triclinic Ca4Zr4Ge7O28C in P1, no spin
functional: r²SCAN
volume: 13.3 Å³/atom

triclinic LiGeSbTe3 in P1
functional: r2SCAN+rVV10
volume: 28.3 Å³/atom

Ni7MoO16 in P-1
functional: r2SCAN+U+rVV10
volume: 10.1 Å³/atom

monoclinic Ti4Bi2O11 in C2/m
functional: r2SCANh
volume: 12.1 Å³/atom
experimental value: volume = 12.24 Å³/atom (diffraction)

UCCl in C2/m
functional: r2SCAN+rVV10
volume: 19.9 Å³/atom

beta-TaON in P21/c
functional: r²SCAN
volume: 10.7 Å³/atom
experimental value: volume = 10.76 Å³/atom (diffraction)

tetragonal Rh4La2P3 in I-4m2
functional: r²SCAN
volume: 17.9 Å³/atom

triclinic ReBe8Zn7S16 in P1
functional: r²SCAN
volume: 17.0 Å³/atom

LiLaTl in P-6m2
functional: r²SCAN
volume: 27.0 Å³/atom

orthorhombic ZrPbO3
functional: HSE06
volume: 14.3 Å³/atom
experimental value: volume = 14.27 Å³/atom (100 K, diffraction)

triclinic PtC4O2N2H10Cl2 in P-1
functional: r2SCAN+rVV10
volume: 10.1 Å³/atom
experimental value: volume = 10.93 Å³/atom (100 K, diffraction)

monoclinic InCoHf2 in C2/m
functional: r2SCAN+rVV10
volume: 19.0 Å³/atom

RbNb6Se8 in P-3
functional: r2SCAN+rVV10
volume: 20.8 Å³/atom

orthorhombic W3TaB4 in Pmm2
functional: r²SCAN
volume: 10.6 Å³/atom

AgCd2InS4 in Cm
functional: r²SCAN
volume: 25.0 Å³/atom

tetragonal SnZnLi2Te4 in I-42m
functional: r2SCAN+rVV10
volume: 30.6 Å³/atom

monoclinic CuKTe3 in C2/c, no spin
functional: HSE06
volume: 34.7 Å³/atom

Zr2ReIn in P4/mmm
functional: r²SCAN
volume: 20.0 Å³/atom

alpha-SrSiO3 in C2/c
functional: r2SCAN0
volume: 14.7 Å³/atom
experimental value: volume = 14.92 Å³/atom (293 K, diffraction)

orthorhombic Sc2Se3 in Fddd
functional: r2SCANh
volume: 24.2 Å³/atom

rhombohedral Bi3SbTe6 in R3m
functional: r2SCAN+D4
volume: 34.8 Å³/atom

orthorhombic Th5AsS4 in Immm
functional: r²SCAN
volume: 24.2 Å³/atom

rhombohedral ordered In0.5Ga0.5As0.5P0.5 in R3m
functional: r²SCAN
volume: 24.3 Å³/atom

orthorhombic PtGe4 in Ccce
functional: r²SCAN
volume: 17.8 Å³/atom